Computed values

B2 PtZr / PET-OMat-S (machine-learned potential) / bulk modulus: 159 GPa
Ni3Cu4 (C2/m) / PET-OMat-S (machine-learned potential) / bulk modulus: 171 GPa
CdZnSe2 (Pmc21), on the lattice of CdZnS2 / Stillinger-Weber (force field) / bulk modulus: 99 GPa
Ga2AlP3 (I-4m2) / PET-MAD-S 1.6 (machine-learned potential) / bulk modulus: 79 GPa
Li2AgBi (Fm-3m) / LDA / bulk modulus: 55 GPa
rock-salt KCl (Fm-3m) / LDA / bulk modulus: 25 GPa [expt.: bulk modulus 18.1 GPa (adiabatic)]
CsPbCl3 (Pm-3m), on the lattice of CsPbBr3 / GGA-PBE / bulk modulus: 11 GPa [expt.: CsPbCl3 (orthorhombic perovskite, Pnma): bulk modulus 19 GPa (300 K, high-pressure synchrotron powder XRD)]
In2GaB2Sb5 (Imm2) / MACE-MPA-0 (machine-learned potential) / bulk modulus: 54 GPa
InS (P6_3/mmc), lattice fixed to that of InSe / LDA / bulk modulus: 10 GPa
InGa2YN4 (P-42m) / SevenNet-0 (machine-learned potential) / bulk modulus: 124 GPa
MnGa2O4 (Fd-3m) / GGA-PBEsol / bulk modulus: 180 GPa
TiCu (P3m1) / EAM (force field) / bulk modulus: 106 GPa
CdHg3Zn2S6 (P3m1) / GGA-PBE / bulk modulus: 55 GPa
IrCu (P-6m2) / GGA-PBEsol / bulk modulus: 267 GPa
ordered HgSe0.8Te0.2 (I-4m2) / PET-OMAD-S (machine-learned potential) / bulk modulus: 47 GPa
zinc-blende GaN (F-43m) / GGA-PBE / bulk modulus: 172 GPa [expt.: GaN (hexagonal, P63mc): bulk modulus 188 GPa]
ordered GaP0.5As0.25Sb0.25 (Cm) / GFN1-xTB (tight binding) / bulk modulus: 62 GPa
ordered HgS0.5Se0.5 (P-4m2) / GGA-PBE / bulk modulus: 46 GPa
ordered Cd0.25Zn0.75Se (P-43m) / Stillinger-Weber (force field) / bulk modulus: 67 GPa
MnPdNi2 (R3m) / MACE-MPA-0 (machine-learned potential) (remark: not the ground state) / bulk modulus: 136 GPa
ZrMoN2 (P-6m2) / PET-MAD-S 1.6 (machine-learned potential) / bulk modulus: 247 GPa
MnPtP (F-43m) / GGA-PBEsol / bulk modulus: 154 GPa
FeMo7 (Im-3m) / EAM (force field) / bulk modulus: 234 GPa
ordered GaTe0.375Se0.375S0.25 (Pm) / SevenNet-l3i5+D3(BJ) (machine-learned potential) / bulk modulus: 25 GPa